Simulation summary

SnAsSe3, 2D sheet
functional: r²SCAN
valence band maximum below the vacuum level: 5.25 eV

lutetium in No. 194, at a pressure of 4 GPa
functional: SevenNet-0 (machine-learned potential)
V/N: 27.3 Å³ per atom
experiment: Lu (P63/mmc) at ambient pressure: volume = 29.50 Å³/atom (diffraction)

PtSnVSe6 in No. 156, +2% (0001) biaxial strain
functional: HSEsol
magnetic moment: 0.16 μ_B/atom

YLa in No. 187
functional: MACE-MPA-0 (machine-learned potential)
elastic constant C44: 14.14 GPa
Voigt-Reuss-Hill Poisson ratio ν_VRH: 0.303
aggregate compressional wave velocity V_P: 3.219 km/s
transverse elastic wave velocity in the polycrystal: 1.712 km/s
Debye temperature from elastic constants: 173.9 K

Pd2KO3 in No. 166
functional: GGA-PBEsol
lattice constant a: 6.116 Å
c: 18.23 Å
mass density: 5.061 g/cm^3
mean nearest-neighbour distance: 2.126 Å
experiment: a = 6.073, c = 18.777 Å (powder X-ray diffraction)

InCuTb in No. 189
functional: PET-OMat-S (machine-learned potential)
V/N: 21.3 Å³ per atom

Ni3Pd3GeSi2 in No. 6, under uniaxial strain of +3% in the [100] direction
functional: DFT-LDA
electronic density of states near the Fermi level (within about 0.2 eV): 0.249 states/eV per atom

copper in No. 225
functional: PW91
electronic density of states near the Fermi level (within about 0.2 eV): 0.288 states/eV per atom
mean carrier speed at the Fermi energy: 11.12 10⁵ m/s

chromium trioxide in No. 40, (001) biaxial strain, ε_∥ = -3.6%, ε_⊥ = 0
functional: vdW-DF2
remark: doubtful
directional harmonic mean hole mass ⟨1/m_h*⟩⁻¹: 2.309 m_e

Bi3SbTe6, 2D sheet, in-plane strain: -1.2%, biaxial
functional: GGA-PBEsol
computed bandgap: 0.92 eV

PtNbS4 in No. 164
functional: r2SCAN+D3(BJ)
E_form: -0.86 eV per atom

t-tellurium
functional: GGA-PBEsol
remark: doubtful
Hill-averaged shear modulus G_H: 28.71 GPa
aggregate Young's modulus Y (VRH): 72.10 GPa
elastic constant C11: 73.87 GPa
elastic constant C12: 20.18 GPa
elastic constant C13: 44.45 GPa
elastic constant C33: 97.26 GPa
experiment: shear modulus = 15.5 GPa (trigonal, polycrystal, 293 K), Young's modulus = 41 GPa, C11 = 33 GPa, C12 = 8 GPa, C13 = 24.9 GPa (trigonal, single crystal, constant electric field), C33 = 71.7 GPa (trigonal, single crystal, 298 K)

NaKH2Te2 in No. 6
functional: MACE-MPA-0+D3(BJ) (machine-learned potential)
remark: doubtful: it relaxed to a cell whose proportions differ from the given one's by over 8%
min. optical phonon freq. at Γ (imag. as negative): -156.3 cm⁻¹

VSn2S6, sheet, +1% biaxial strain in its plane
functional: GGA-PBE
remark: doubtful
electronic density of states near the Fermi level (within about 0.2 eV): 0.425 states/eV per atom
total energy per atom referenced to zero strain: 2.033 meV/atom
average in-plane stress (tensile positive): 0.780 N/m

wurtzite aluminum nitride in No. 186, under uniaxial strain of -1.5% in the [11-20] direction
functional: GGA-PBE
total energy per atom referenced to zero strain: 2.494 meV/atom
tension-positive uniaxial stress: -4.971 GPa

GaScYN3 in No. 8, -1% (001) biaxial strain
functional: PET-OMAD-S (machine-learned potential)
total energy per atom referenced to zero strain: 2.739 meV/atom
mean biaxial stress (tension positive): -3.810 GPa